Simulation summary

At the r2SCAN+rVV10 level, orthorhombic BOCl (Pca2$_1$, No. 29) (no spin) shows an E$_f$ of -1.87 eV/atom.
According to r2SCAN+rVV10, triclinic VNICl$_3$ (P$\bar{1}$, No. 2) has an E$_f$ of -0.85 eV/atom.
According to optB86b-vdW, triclinic SbCl$_5$·H$_2$O (P1, No. 1) has an E$_f$ of -0.82 eV/atom.
According to r²SCAN, AlRuO4 (P21/c) has an E$_f$ of -1.98 eV/atom.
According to r²SCAN, rhombohedral Ba$_4$Co$_2$Fe$_2$O$_{11}$ (R$\bar{3}$m, No. 166) has an E$_f$ of -2.17 eV/atom.
According to r²SCAN, tetragonal HfNb$_4$Be$_2$P (I4/mcm, No. 140) has an E$_f$ of -0.44 eV/atom.
At the PBE level, cubic CsBCl$_4$ (F$\bar{4}$3m, No. 216) shows an E$_f$ of -1.41 eV/atom. Experimentally, CsBCl4 (phase not stated) has a formation enthalpy of -225 kcal/mol.
According to HSE06+D3, orthorhombic AlOCl (aluminum chloride oxide) (Pmmn, No. 59) has an E$_f$ of -2.57 eV/atom. Experiment gives AlOCl (Pmmn) a formation enthalpy of -794.8 kJ/mol (powder, 298 K, solution calorimetry).
At the HSE06 level, rhombohedral BeCO$_3$ (beryllium carbonate) (R$\bar{3}$c, No. 167) shows an E$_f$ of -1.70 eV/atom. Measurements on BeCO3 (phase not stated) find a formation enthalpy of -234.6 kcal/mol, or -2.035 eV/atom (298 K).
According to r2SCAN+rVV10, tetragonal Y$_3$Cu$_2$Ge$_2$O$_4$ (I4/mmm, No. 139) has an E$_f$ of -2.23 eV/atom.
At the r²SCAN level, tetragonal VPt (P4/mmm, No. 123) shows an E$_f$ of -0.64 eV/atom.
At the r²SCAN level, ErNbO4 (C2/c) shows an E$_f$ of -3.50 eV/atom.
At the r2SCAN+rVV10 level, tetragonal Cu$_2$VPN$_4$ (I$\bar{4}$, No. 82) shows an E$_f$ of -0.48 eV/atom.
According to r²SCAN, orthorhombic KCuO$_2$ (potassium cuprate(III)) (Cmcm, No. 63) (no spin) has an E$_f$ of -1.16 eV/atom.
At the r2SCAN+rVV10 level, orthorhombic MnTiO$_4$ (Cmmm, No. 65) shows an E$_f$ of -2.71 eV/atom.
According to r²SCAN, cubic Cu$_2$TiGa (Fm$\bar{3}$m, No. 225) has an E$_f$ of -0.27 eV/atom.